Computed values

## TiMoPtCu (space group Pmmm)
WC results
volume: 14.2 Å^3/atom

## YbIn2Sb2 (space group P-3m1)
hybrid DFT (HSE06) results
calculated electronic band gap: 0.00 eV

## B2Al2PSb2As (space group C2)
DFT (r2SCAN) results
lowest Γ-point phonon frequency excluding acoustic modes (imaginary reported as negative): 104.3 1/cm

## Ag2Al (space group C2/m)
SG4 results
mean density of states in a window of roughly ±0.2 eV centred on EF: 0.294 states/eV per atom

## Z-phase TaCrN (space group P4/nmm), +0.75% biaxial strain in the (001) plane
hybrid DFT (HSE06) results
remark: without LO-TO splitting
ω_max(Γ): 599 1/cm

## PdCu2 (space group C2/m), uniaxial [100] strain of +2.4%, laterally clamped
DFT-PBEsol results
mean density of states in a window of roughly ±0.2 eV centred on EF: 0.367 states/eV per atom
total energy per atom referenced to zero strain: 5.487 meV per atom
tension-positive uniaxial stress: 5.618 GPa

## Hf2SnPtS8 (space group C2/m)
hybrid DFT (HSE06) results
CBM effective mass: 0.42 m0

## CO2 (space group P42/mnm), at 4 GPa
HSE06+D3 results
calculated electronic band gap: 8.51 eV

## Zn4AsPN6 (space group Cm)
DFT (r2SCAN) results
volume: 11.0 Å^3/atom

## Sr3CdS4 (space group Pm-3m)
SevenNet-l3i5+D3(BJ) (machine-learned potential) results
bulk modulus K: 56 GPa

## CuPt2NiAl4 (space group Cmmm)
DFT (r2SCAN) results
volume: 13.4 Å^3/atom

## WVRu6 (space group P-6m2)
hybrid DFT (HSE06) results
calculated electronic band gap: 0.00 eV

## Sn3Si11 (space group R3m)
DFT (r2SCAN) results
remark: doubtful: the gap is so narrow that the bands may be inverted
hole eff. mass (directional harmonic avg.): 0.183 m0

## CoCuSn2 (space group P-3m1)
DFT (LDA) results
volume: 16.7 Å^3/atom

## RbCaH2F (space group P4/mmm)
DFT (r2SCAN) results
remark: without LO-TO splitting
ω_max(Γ): 1148 1/cm

## Si4GeC3 (space group P-43m)
HSE12s results
calculated electronic band gap: 0.00 eV

## Nb3SeTe8 (space group C2/m)
rVV10 results
remark: without LO-TO splitting
ω_max(Γ): 223 1/cm

## La2CdSi (space group Fm-3m)
hybrid DFT (HSE06) results
mean density of states in a window of roughly ±0.2 eV centred on EF: 0.514 states/eV per atom
average Fermi velocity: 4.770 10⁵ m/s

## LaY3O4Br2I2 (space group I4mm)
rVV10 results
hole eff. mass (directional harmonic avg.): 0.855 m0
Voigt–Reuss–Hill shear modulus: 24.73 GPa
aggregate Young's modulus Y (VRH): 61.20 GPa
maximum zone-centre vibrational frequency of the computational cell: 566.4 1/cm
formation energy referenced to the P4mm phases of Y2O2BrI and La2O2BrI: 4.911 meV per atom
ν (Hill average): 0.237

## Pd3AgAuSn (space group Pm)
OFR2 results
volume: 16.2 Å^3/atom

## tantalum phosphide (space group I41md), uniaxial [001] strain of -3.6%, laterally clamped
vdW-DF2 results
remark: without LO-TO splitting
ω_max(Γ): 402 1/cm
measured: unstrained TaP (I41md): highest zone-centre phonon = 411 cm⁻¹ (single crystal, Raman at room temperature)

## Ta2WB6 (space group R-3m)
AM05 results
volume: 8.9 Å^3/atom

## CaSc2Ir3 (space group P4/mmm)
PET-OMat-S (machine-learned potential) results
bulk modulus K: 123 GPa

## TlRhF6 (space group R-3)
DFT-PBEsol results
Voigt–Reuss–Hill shear modulus: 19.49 GPa
aggregate Young's modulus Y (VRH): 49.37 GPa
elastic stiffness coefficient c11: 53.52 GPa
elastic stiffness coefficient c12: 12.51 GPa
elastic stiffness coefficient c13: 33.62 GPa

## ordered Cs0.5RbNa1.5Bi (space group R-3m)
PBEsol+D3(BJ) results
volume: 39.9 Å^3/atom

## YZrAl4 (space group F-43m)
DFT (LDA) results
E_form: -0.56 eV per atom

## Ta2WNi (space group P4/mmm)
DFT-PBEsol results
remark: without LO-TO splitting
ω_max(Γ): 201 1/cm

## LaAgN (space group P4/nmm)
hybrid DFT (HSE06) results
mean density of states in a window of roughly ±0.2 eV centred on EF: 0.154 states/eV per atom
Voigt–Reuss–Hill shear modulus: 51.75 GPa
aggregate Young's modulus Y (VRH): 130.0 GPa
elastic stiffness coefficient c11: 173.9 GPa
elastic stiffness coefficient c12: 69.91 GPa
elastic stiffness coefficient c13: 45.94 GPa

## LaRh2In2B (space group P4/mmm)
DFT-PBEsol results
lowest Γ-point phonon frequency excluding acoustic modes (imaginary reported as negative): 77.34 1/cm

## WTi4C5 (space group I4/m)
DFT (r2SCAN) results
phonon-induced electrical resistivity parallel to the basal plane at 300 K: 26.34 micro-ohm cm
e-ph resistivity at 300 K (I ∥ c): 27.16 micro-ohm cm
electron-phonon coupling strength λ: 0.546
electron mean free path at 300 K: 5.464 nm

## Li2HfZn3 (space group P4/mmm)
mBEEF results
remark: doubtful: the cell isn't fully relaxed
mean density of states in a window of roughly ±0.2 eV centred on EF: 0.476 states/eV per atom

## ScCuO2 (space group C2/m)
PET-MAD-S 1.6 (machine-learned potential) results
volume: 12.7 Å^3/atom
measured: ScCuO2 (P63/mmc): volume = 12.74 Å³/atom (290 K, diffraction)